Computed values

- rubidium thallium chloride Rb3TlCl4 (space group No. 139), ε_biax = -3% in the (100) plane: DD-RSH-CAM theoretical bandgap energy 6.25 eV
- kotulskite (palladium monotelluride), ε_biax = -2.4% in the (10-10) plane: LDA V/N 20.3 Å³/atom; vs experimental value: unstrained PdTe (P63/mmc): volume = 21.17 Å³/atom (diffraction)
- In2Al2N3Sb (space group No. 6), ε_biax = +3% in the (100) plane: r2SCAN-L average DOS within approximately ±0.2 eV of the Fermi level 0.121 states/eV per atom, E_strained − E_unstrained 17.54 meV/atom, average in-plane stress (tensile positive) 5.480 GPa
- antifluorite Li2Te (space group Fm-3m), -1% biaxial strain in the (001) plane: PBEsol+D3(BJ) (remark: without LO-TO splitting) highest-frequency Γ mode without LO–TO splitting 344 cm⁻¹
- Hf-Cu-Au compound HfCu4Au (space group No. 216), fixed HfNi4Au cell: r2SCAN dimensionless electron–phonon coupling λel-ph 0.442, electron MFP at 300 K 4.884 nm
- B4P2BiSb (space group No. 115): r2SCAN V/N 15.1 Å³/atom
- Ga2BP3 (space group No. 36), +1.5% strain along the [010] axis, no transverse cell relaxation: HSE06 theoretical direct gap Eg,dir 2.106 eV
- cadmium strontium oxide Cd2SrO3 (space group No. 164): PBEsol (remark: without LO-TO splitting) highest-frequency Γ mode without LO–TO splitting 446 cm⁻¹
- In2SrCl2Br2 (space group No. 12): LDA V/N 29.8 Å³/atom
- Mg-Ta-Pd compound MgTaPd6 (space group No. 123): HSE06 V/N 15.2 Å³/atom
- TiV2Au (space group F-43m): r2SCAN electron-phonon resistivity at 300 K 51.8 μΩ-cm
- hafnium aluminum nitride Hf5AlN4 (space group No. 87), under an applied pressure of 6 GPa: PBEsol V/N 12.6 Å³/atom
- cadmium mercury beryllium telluride Cd2HgBe2Te5 (space group No. 160): SevenNet-0+D3(BJ) (machine-learned potential) (remark: without LO-TO splitting) highest-frequency Γ mode without LO–TO splitting 436 cm⁻¹
- MgSn2Se3 (space group P-3m1): SCAN+rVV10 (remark: doubtful: the gap is so narrow that the bands may be crossed or inverted) theoretical bandgap energy 0.02 eV
- lanthanum copper oxide La2CuO2 (space group No. 139): r2SCAN V/N 21.3 Å³/atom
- calcium aluminum gallium telluride CaAlGaTe4 (space group No. 40): r2SCAN average distance d_avg from Ga to the 4 nearest atoms 2.641 angstrom